{"formula": "monoclinic Sc5P2S4", "sg": "C2/m", "case": "spin-orbit: if heavy", "xc": "phonons alone in r²SCAN, at 300 K", "phonon contribution to the electrical resistivity at 300 K [uOhm cm]": 26.39, "electron MFP at 300 K (r²SCAN, incl. SOC correction if any) [nm]": 12.5}
{"formula": "rhombohedral Mo3S4", "sg": "R-3", "xc": "r²SCAN", "atomic volume [Å³ per atom]": 19.3, "experiment": "volume = 18.99 Å³/atom (diffraction)"}